Simulation summary

Crystal  Space group  Case  Method  Remark  Result  lab value
WGeO4  Cmmm  -  AM05  without LO-TO splitting  maximum zone-center phonon frequency (no LO-TO splitting) 672 cm^-1  -
GaCo4Ge3  R3  -  DFT-PBEsol  -  density of states within about 0.2 eV of the Fermi energy 0.721 states/eV per atom; spin polarization near EF -51.56 %; maximum atom-resolved spin moment 0.267 Bohr magnetons  -
C16 Zr2Ni  I4/mcm  -  PET-OMat-S (machine-learned potential)  -  volume per atom 18.5 Å³/atom  volume 18.47 Å³/atom (diffraction)
OsIrLi2O6  R3  -  DFT (LDA)  -  calculated energy band gap 0.00 eV  -
InGaNSb  Pm  -  DFT-PBEsol  -  ρ_calc 6.094 g/cc; mean nearest-neighbor separation 2.160 Å; lattice constant a 6.122 Å; lattice parameter b 3.286 Å; length of lattice vector c 8.756 Å; β (conventional cell) 97.77 deg  -
Co6WTa  P-6m2  -  SevenNet-l3i5 (machine-learned potential)  without LO-TO splitting  maximum zone-center phonon frequency (no LO-TO splitting) 287 cm^-1  -
TiSnPb2O6  Fm-3m  -  DFT-r2SCAN  -  electron effective mass m* 0.31 m_e  -
Ti3C2  R3m  +2% biaxial strain in the (0001) plane  DFT-PBE  -  strain component in the direction normal to (0001) -1.016 %  -
SrZn2Ge2  I4/mmm  +1% uniaxial strain along [100]  DFT-r2SCAN  -  density of states within about 0.2 eV of the Fermi energy 0.175 states/eV per atom; strain energy per atom 0.530 meV per atom; stress along the uniaxial loading direction (positive for tension) 0.875 GPa  -
AlSc3O6  Cm  -  DFT-PBE  -  electron effective mass m* 1.64 m_e  -
Sc3InAl2N6  C2  -2% uniaxial strain along [001]  DFT-PBEsol  -  calculated minimum direct band gap 1.656 eV  -
AgNaCl2  P4/mmm  -  DFT-PBEsol  without LO-TO splitting  maximum zone-center phonon frequency (no LO-TO splitting) 219 cm^-1  -
β-Si3N4  P63/m  -1.5% uniaxial strain along [0001]  DFT-PBE  -  hole conductivity effective mass (directional harmonic mean) 1.076 m_e  -
TlPt2S3  P-3m1  biaxially strained by -0.75% in the (0001) plane  DFT-PBE  -  calculated minimum direct band gap 1.062 eV  -
Cu3InO2  R-3m  pressure: 2.5 GPa  DFT-PBEsol  -  lattice constant a 5.635 Å; length of lattice vector c 9.684 Å; ρ_calc 6.314 g/cc; mean nearest-neighbor separation 1.923 Å; smallest first-neighbour distance of oxygen 1.829 Å; distance from oxygen to the furthest atom in its first coordination sphere 1.829 Å  -
Nb2LiKO6  R3  -  DFT (LDA)  -  ΔHf -2.77 eV atom⁻¹  -
Al2Ga3InN6  R3  +3% (0001) biaxial strain, out-of-plane dimension fixed  DFT-PBEsol  -  electron effective mass m* 0.17 m_e  -
pyrochlore In2Ge2O7  -  -  GLLB-SC  -  calculated minimum direct band gap 3.331 eV  In2Ge2O7 (C2/m): band gap 4.43 eV
GeSi3  R3m  -1% biaxial strain in the (0001) plane  Tersoff (force field)  -  strain energy per atom 2.717 meV per atom; average in-plane stress (tensile positive) -2.134 GPa  -
Al2BiScO6  R32  -  MACE-MPA-0 (machine-learned potential)  -  volume per atom 10.5 Å³/atom  -
Cs3BrI2  C2/m  pressure: 3 GPa  PBE0@PBE  -  calculated minimum direct band gap 5.612 eV  -
Ga3Pt5  Cmmm  -  DFT-PBE  -  distance from platinum to the furthest atom in its first coordination sphere 3.130 Å  -
GeSiCSn  P3m1  -0.8% [11-20] uniaxial strain  PET-OMat-S (machine-learned potential)  -  volume per atom 18.9 Å³/atom  -
Ni  -  -  DFT-PBE  -  volume per atom 10.9 Å³/atom  volume 10.94 Å³/atom (diffraction)